First-principles data

Crystal, Symmetry, Method, Average volume per atom [Å^3/atom], lab value
C14 HfMn2, "P6_3/mmc, No. 194", DFT (PBE), 14.1, volume = 14.79 Å³/atom (diffraction)
zinc disulfide, "Pa-3, No. 205", revPBE+D3, 16.9, -
Pb2Pd, "I4/mcm, No. 140", PBE0, 23.5, volume = 22.95 Å³/atom (diffraction)
α-Ta2C, P-3m1, DFT (r2SCAN), 13.8, "volume = 13.77 Å³/atom (293 K, diffraction)"
palladium, -, "PBEsol, at 300 K with vibrations, on the crystal relaxed again in that", 14.7, volume = 14.71 Å³/atom (diffraction)
perovskite potassium zinc trifluoride, "Pm-3m, No. 221", vdW-DF3-opt2, 13.5, volume = 13.29 Å³/atom (diffraction)
tarapacaite (dipotassium chromate), -, r2SCANh, 16.4, volume = 16.84 Å³/atom (diffraction)
KO10V4, "Cmcm, No. 63", AM05, 13.4, volume = 13.26 Å³/atom (diffraction)